Task: estimate the GGA-PBEsol result for a Nb-for-Re substitution in ReO3 (P6322) (under +1.5% of biaxial strain in the (0001) plane, 1 in 6).
Answer: a 4.920 angstrom, unit-cell edge length c 4.461 angstrom, doped-site bond distance d_avg, averaged over the 6 nearest neighbours 1.972 angstrom and relative change in volume per atom 1.436 %

Q: What does GGA-PBE give for a Te-for-Cl substitution in Cs2HfCl6 (Fm-3m) (1 in 24)?
A: The a is 10.80 angstrom, the avg. dopant–NN distance is 2.896 angstrom and the relative change in volume per atom is 2.213 %.

Q: What does DFT-LDA give for KLaTi2O6 (P4/mmm)?
A: The a is 3.851 angstrom and the unit-cell edge length c is 7.748 angstrom.

As measured, La2BiO2 (I4/mmm) has a = 4.084 Å (powder).
Q: What does GGA-PBEsol give for La2BiO2 (I4/mmm)?
A: The a is 4.031 angstrom and the unit-cell edge length c is 14.03 angstrom.

Q: What does r²SCAN give for an O-for-N substitution in InN (F-43m) (1 in 16)?
A: The a is 5.015 angstrom, the doped-site bond distance d_avg, averaged over the 4 nearest neighbours is 2.237 angstrom and the relative change in volume per atom is 0.608 %.

Task: estimate the GGA-PBEsol result for a Pd-for-Ni substitution (site 3 of 3) in PtNi6 (R-3m) (16.7% Pd).
Answer: a 2.596 angstrom, unit-cell edge length c 42.94 angstrom, doped-site bond distance d_avg, averaged over the 12 nearest neighbours 2.604 angstrom and relative change in volume per atom 5.442 %

Q: What does GGA-PBEsol give for a Ba-for-Ce substitution in CeLaRu4 (F-43m) (1 in 4)?
A: The a is 7.571 angstrom, the doped-site bond distance d_avg, averaged over the 16 nearest neighbours is 3.258 angstrom and the relative change in volume per atom is 1.864 %.

Q: What does GGA-PBE give for an Ag-for-Mg substitution (site 1 of 2) in Mg3Zn2O5 (R-3m) (1 in 12)?
A: The a is 3.049 angstrom, the unit-cell edge length c is 37.35 angstrom, the doped-site bond distance d_avg, averaged over the 6 nearest neighbours is 2.274 angstrom and the relative change in volume per atom is 1.925 %.

Task: estimate the GGA-PBE result for a Hg-for-Al substitution in chalcopyrite AgAlSe2 (1 in 8).
Answer: a 6.017 angstrom, unit-cell edge length c 11.36 angstrom, doped-site bond distance d_avg, averaged over the 4 nearest neighbours 2.673 angstrom and relative change in volume per atom 1.756 %

Q: What does GGA-PBEsol give for ScAlN2 (Pmmn)?
A: The a is 3.004 angstrom, the lattice constant b is 4.361 angstrom, the unit-cell edge length c is 5.995 angstrom, the crystal density is 4.227 g/cm3, the nearest-neighbor distance averaged over all atoms is 2.074 angstrom and the minimum nearest-neighbour distance is 2.028 angstrom.

Q: What does r²SCAN give for HfZrTi2Si8 (Cm)?
A: The a is 7.197 angstrom, the lattice constant b is 7.211 angstrom, the unit-cell edge length c is 7.321 angstrom and the lattice angle β of the conventional cell is 104.2 °.

Task: estimate the GGA-PBEsol result for CrMoN2 (P3m1).
Answer: a 2.758 angstrom and unit-cell edge length c 10.75 angstrom

Q: What does GGA-PBEsol give for a B-for-C substitution (site 1 of 2) in HfMoC (P31m) (1 in 9)?
A: The a is 5.400 angstrom, the unit-cell edge length c is 4.929 angstrom, the doped-site bond distance d_avg, averaged over the 6 nearest neighbours is 2.228 angstrom and the relative change in volume per atom is 0.772 %.

Q: What does GGA-PBEsol give for NbWSi4 (P21/m)?
A: The a is 4.598 angstrom, the lattice constant b is 4.569 angstrom, the unit-cell edge length c is 7.932 angstrom, the crystal density is 7.754 g/cm3, the nearest-neighbor distance averaged over all atoms is 2.629 angstrom and the lattice angle β of the conventional cell is 90.50 °.

Q: What does r²SCAN give for GeSi3O8 (C2)?
A: The a is 7.053 angstrom, the lattice constant b is 7.044 angstrom and the unit-cell edge length c is 6.922 angstrom.

Task: estimate the GGA-PBEsol result for Ti3Ag (P63/mmc).
Answer: a 5.637 angstrom and unit-cell edge length c 4.800 angstrom